Computed values

With HSE06, we obtain for ordered MgHf₀.₅Ti₀.₅N₂ (P2/m, no. 10) (+1% [001] uniaxial strain) an atomic volume of 10.5 Å3/atom.
With LDA, we obtain for Sn₆SSe₃Te₂ (Pmm2, no. 25) an atomic volume of 26.9 Å3/atom.
Calculations on GaB₂Sb₃ (P3m1, no. 156) with PBEsol yield an atomic volume of 21.0 Å3/atom.
Calculations on CaY₂InO (P4/mmm, no. 123) with PBEsol yield an atomic volume of 21.3 Å3/atom.
Calculations on PdMn₇ (Fm-3m, no. 225) with PBEsol yield an atomic volume of 11.0 Å3/atom.
With rev-vdW-DF2, we obtain for SrPt3Ga2 (P6/mmm) an atomic volume of 18.7 Å3/atom.
With r²SCAN, we obtain for BaSrCa2S4 (Cmmm) an atomic volume of 27.0 Å3/atom.
Calculations on ScAuPtZn (F-43m, no. 216) with r²SCAN yield an atomic volume of 16.6 Å3/atom.
Calculations on CaZn2SSe2 (I-4m2) with r²SCAN yield an atomic volume of 25.1 Å3/atom.
Calculations on FeNbF₆ (Fm-3m, no. 225) (biaxial ε_∥ = -0.5%, (001) plane) with r²SCAN yield an atomic volume of 15.9 Å3/atom. Measurements on unstrained FeNbF6 (R-3) find a volume of 14.92 Å³/atom (diffraction).
Calculations on Co₃Ni (Pm-3m, no. 221) (at 3 GPa) with PBEsol yield an atomic volume of 10.3 Å3/atom.
With LDA, we obtain for BaCaNi (P2₁/m, no. 11) an atomic volume of 31.0 Å3/atom.
Calculations on K₂TlCl₃ (Immm, no. 71) with MACE-MPA-0 (machine-learned potential) yield an atomic volume of 33.8 Å3/atom.
With HSE06, we obtain for YNi₃ZnAl (P2/m, no. 10) an atomic volume of 14.7 Å3/atom.
With EAM (force field), we obtain for CoPt₂Pd₂ (I4mm, no. 107) an atomic volume of 14.0 Å3/atom.
With PBEsol, we obtain for Al₆PAs₅ (P-4m2, no. 115) (at 1 GPa) an atomic volume of 22.2 Å3/atom.
With r²SCAN, we obtain for Ti2Mo2Pt (I4/mmm) an atomic volume of 15.6 Å3/atom.
Calculations on Na₃LuBrCl₅ (P1, no. 1) with HSE06 yield an atomic volume of 27.4 Å3/atom.
With GFN1-xTB (tight binding), we obtain for Nb (Fddd, no. 70) (at 6 GPa) an atomic volume of 18.3 Å3/atom. Measurements on Nb (Im-3m) at ambient pressure find a volume of 17.98 Å³/atom (diffraction).
With r²SCAN, we obtain for V2GeO (R3m) an atomic volume of 11.3 Å3/atom.
Calculations on Ag₂ZnSnTe₄ (I-4, no. 82) (biaxial ε_∥ = +2.25%, (001) plane) with r²SCAN yield an atomic volume of 32.6 Å3/atom.
Calculations on NbWSSe3 (P3m1) (at 8 GPa) with optPBE-vdW yield an atomic volume of 19.0 Å3/atom.
Calculations on Ca₂NI (P6₃/mmc, no. 194) (at 1 GPa) with r²SCAN yield an atomic volume of 22.3 Å3/atom.
With r2SCAN+D3(BJ), we obtain for AsSBr (P6₃mc, no. 186) an atomic volume of 24.0 Å3/atom.
Calculations on Ti₂TaSi₃ (Pmmm, no. 47) with PBEsol yield an atomic volume of 14.5 Å3/atom.
Calculations on LaY3Co4 (Imm2) with MACE-MPA-0 (machine-learned potential) yield an atomic volume of 20.9 Å3/atom.
Calculations on ordered CaZnSi₀.₇₅Ge₀.₂₅ (Imm2, no. 44) with HSEsol yield an atomic volume of 20.8 Å3/atom.
Calculations on BeO (I4/m, no. 87) with Tersoff (force field) yield an atomic volume of 9.3 Å3/atom. Experimentally, BeO (P63mc) has a volume of 6.90 Å³/atom (diffraction).
Calculations on CaSn₂ (P-3m1, no. 164) with r²SCAN yield an atomic volume of 30.4 Å3/atom.
Calculations on HfIrGe (P-6m2, no. 187) with mBEEF yield an atomic volume of 15.9 Å3/atom.
With PET-OMAD-S (machine-learned potential), we obtain for α-quartz SiO2 (P3221) (at 3 GPa) an atomic volume of 11.9 Å3/atom. Experiment gives SiO2 (P3121) at ambient pressure a volume of 12.56 Å³/atom (diffraction).
With vdW-DF2, we obtain for ScAgGaSn (Pmmm, no. 47) an atomic volume of 22.1 Å3/atom.